DFT results

LaAl (space group Cmcm, No. 63), constrained to the LaGa lattice by PBEsol => DOS near EF (about ±0.2 eV) 1.025 states/eV per atom, avg. Fermi velocity vF 2.504 10⁵ m/s, Drude plasma energy ħω_p averaged over directions 2.901 eV, bulk resistivity × MFP, directional mean 20.27 10⁻¹⁶ Ω m²
AgCd (space group Pm-3m, No. 221), [111] axis strained uniaxially by +1.2% by r2SCAN => DOS near EF (about ±0.2 eV) 0.241 states/eV per atom, avg. Fermi velocity vF 16.09 10⁵ m/s, Drude plasma energy ħω_p averaged over directions 9.323 eV, basal-plane Drude plasma energy ħω_p 9.284 eV, ωp ∥ c 9.402 eV, bulk resistivity × MFP, directional mean 9.037 10⁻¹⁶ Ω m²
fcc iridium by PBE => DOS near EF (about ±0.2 eV) 0.911 states/eV per atom, avg. Fermi velocity vF 7.913 10⁵ m/s, Drude plasma energy ħω_p averaged over directions 10.74 eV, bulk resistivity × MFP, directional mean 3.681 10⁻¹⁶ Ω m², Hill shear modulus 207.6 GPa, Young's modulus (Voigt–Reuss–Hill average) 517.4 GPa; vs measured: shear modulus 209.6 GPa (polycrystal, 293 K), Young's modulus 527 GPa (fcc, 293 K, dynamic); Ir (Fm-3m): product of resistivity and mean free path 3.8 10⁻¹⁶ Ω m² (film, 295 K, by Fuchs' model, Fuchs-Sondheimer fit of resistivity against thickness)
NbWMoNi (space group F-43m, No. 216) by PBE => DOS near EF (about ±0.2 eV) 1.233 states/eV per atom, avg. Fermi velocity vF 2.571 10⁵ m/s
Ni3Sn2Te2 (space group R-3m) by LDA => DOS near EF (about ±0.2 eV) 0.693 states/eV per atom
cubic Laves phase CaNi2 by PBE => DOS near EF (about ±0.2 eV) 0.952 states/eV per atom
RuAgCu2 (space group P4/mmm, No. 123) by PBE => DOS near EF (about ±0.2 eV) 0.601 states/eV per atom
W2N (space group I41/amd), on the lattice of Ti2N by r²SCAN+D3(BJ)-ATM => DOS near EF (about ±0.2 eV) 0.674 states/eV per atom, Drude plasma energy ħω_p averaged over directions 5.897 eV, basal-plane Drude plasma energy ħω_p 5.722 eV, ωp ∥ c 6.232 eV, bulk resistivity × MFP, directional mean 7.458 10⁻¹⁶ Ω m², ab-plane ρ × λ 7.614 10⁻¹⁶ Ω m²
NbWMo2 (space group Fm-3m, No. 225) by LDA => DOS near EF (about ±0.2 eV) 0.483 states/eV per atom, avg. Fermi velocity vF 7.282 10⁵ m/s
B2 CaCd (space group Pm-3m) by optB88-vdW => DOS near EF (about ±0.2 eV) 0.677 states/eV per atom, avg. Fermi velocity vF 6.770 10⁵ m/s
hcp scandium (space group P63/mmc, No. 194) by r2SCAN => DOS near EF (about ±0.2 eV) 1.945 states/eV per atom, avg. Fermi velocity vF 2.341 10⁵ m/s
rock-salt zirconium carbide, at 4 GPa by SCAN => DOS near EF (about ±0.2 eV) 0.133 states/eV per atom
SiC (space group P63/mmc) by LDA => DOS near EF (about ±0.2 eV) 0.118 states/eV per atom, total energy per atom referenced to the zinc-blende (B3) structure 730.9 meV/atom
AuAg2In (space group P-3m1) by r2SCAN => DOS near EF (about ±0.2 eV) 0.281 states/eV per atom, avg. Fermi velocity vF 11.08 10⁵ m/s, Hill shear modulus 14.53 GPa, Young's modulus (Voigt–Reuss–Hill average) 41.36 GPa, single-crystal elastic constant C11 97.29 GPa, single-crystal elastic constant C12 81.90 GPa
CaPd2Si2 (space group I4/mmm, No. 139) by PBEsol => DOS near EF (about ±0.2 eV) 0.528 states/eV per atom, Drude plasma energy ħω_p averaged over directions 5.276 eV, basal-plane Drude plasma energy ħω_p 5.199 eV, ωp ∥ c 5.426 eV, bulk resistivity × MFP, directional mean 10.82 10⁻¹⁶ Ω m², ab-plane ρ × λ 10.42 10⁻¹⁶ Ω m²
rock-salt YS (space group Fm-3m) by r2SCAN => DOS near EF (about ±0.2 eV) 0.445 states/eV per atom, avg. Fermi velocity vF 8.948 10⁵ m/s, Hill shear modulus 47.43 GPa, Young's modulus (Voigt–Reuss–Hill average) 122.9 GPa, single-crystal elastic constant C11 241.0 GPa, single-crystal elastic constant C12 29.53 GPa; vs measured: shear modulus 48.9 GPa (from the elastic constants, on a single crystal), Young's modulus 125.5 GPa (single crystal, isotropic average of ultrasonic single-crystal elastic constants), C11 250 GPa, C12 20 GPa
TiTaC (space group P3m1) by revPBE => DOS near EF (about ±0.2 eV) 1.001 states/eV per atom, avg. Fermi velocity vF 2.589 10⁵ m/s
Hf2TiCN2 (space group P-3m1, No. 164) by LDA => DOS near EF (about ±0.2 eV) 0.326 states/eV per atom
fluorite-type cobalt disilicide, at 5 GPa by r2SCAN => DOS near EF (about ±0.2 eV) 0.313 states/eV per atom, avg. Fermi velocity vF 7.988 10⁵ m/s, Drude plasma energy ħω_p averaged over directions 6.652 eV, bulk resistivity × MFP, directional mean 9.197 10⁻¹⁶ Ω m²; vs measured: CoSi2 (Fm-3m) at ambient pressure: plasma energy 5.8 eV (optical)
Ag2H (space group P-3m1) by RPBE => DOS near EF (about ±0.2 eV) 0.134 states/eV per atom
CdSnS2 (space group R3m, No. 160), constrained to the CdZnS2 lattice by r2SCAN => DOS near EF (about ±0.2 eV) 0.395 states/eV per atom, avg. Fermi velocity vF 4.600 10⁵ m/s
B11 TiCu, at 1.5 GPa by LDA => DOS near EF (about ±0.2 eV) 0.594 states/eV per atom, avg. Fermi velocity vF 3.879 10⁵ m/s
Ti2NbVN4 (space group Cmmm, No. 65) by AM05 => DOS near EF (about ±0.2 eV) 0.503 states/eV per atom
rutile-type PdF2 (space group P42/mnm) by PBEsol => DOS near EF (about ±0.2 eV) 0.759 states/eV per atom
CuGeP2 (space group I-42d, No. 122) by PBEsol => DOS near EF (about ±0.2 eV) 0.485 states/eV per atom, Hill shear modulus 18.95 GPa, Young's modulus (Voigt–Reuss–Hill average) 53.26 GPa, single-crystal elastic constant C11 103.1 GPa, single-crystal elastic constant C12 96.18 GPa, single-crystal elastic constant C13 79.54 GPa
hexagonal rhenium diboride (space group P63/mmc, No. 194), [0001] axis strained uniaxially by +1% by PBE => DOS near EF (about ±0.2 eV) 0.226 states/eV per atom, E(ε) − E(0) 2.802 meV/atom, uniaxial stress σ (positive in tension) 9.486 GPa
W2IrPt (space group Pmm2, No. 25) by RPBE => DOS near EF (about ±0.2 eV) 0.478 states/eV per atom, avg. Fermi velocity vF 5.478 10⁵ m/s
LaIrSi3 (space group I4mm, No. 107), (001) in-plane biaxial strain of +2%, no out-of-plane cell relaxation by PW91 => DOS near EF (about ±0.2 eV) 0.341 states/eV per atom, E(ε) − E(0) 12.17 meV/atom, avg. in-plane stress (+ = tension) 4.978 GPa
Li2PtIn (space group F-43m, No. 216) by PBEsol => DOS near EF (about ±0.2 eV) 0.348 states/eV per atom, avg. Fermi velocity vF 8.956 10⁵ m/s, Hill shear modulus 24.31 GPa, Young's modulus (Voigt–Reuss–Hill average) 66.40 GPa, single-crystal elastic constant C11 93.24 GPa, single-crystal elastic constant C12 77.05 GPa
face-centered cubic platinum by PBE => DOS near EF (about ±0.2 eV) 1.778 states/eV per atom, avg. Fermi velocity vF 4.301 10⁵ m/s
RbIn (space group Fd-3m) by r2SCAN (remark: doubtful) => DOS near EF (about ±0.2 eV) 0.129 states/eV per atom
B1 titanium carbide by PBEsol => DOS near EF (about ±0.2 eV) 0.149 states/eV per atom, Drude plasma energy ħω_p averaged over directions 3.620 eV, bulk resistivity × MFP, directional mean 23.13 10⁻¹⁶ Ω m²